Computed values

MgSc2S4 (Fd-3m), +3% uniaxial strain along [001]
functional: PET-MAD-S 1.6 (machine-learned potential)
volume: 21.8 Å³ per atom
experiment: unstrained MgSc2S4 (Fd-3m): volume 21.43 Å³/atom (diffraction)

orthorhombic Hf2Zn3Al3 (Pmmm, no. 47)
functional: DFT-PBEsol
volume: 16.0 Å³ per atom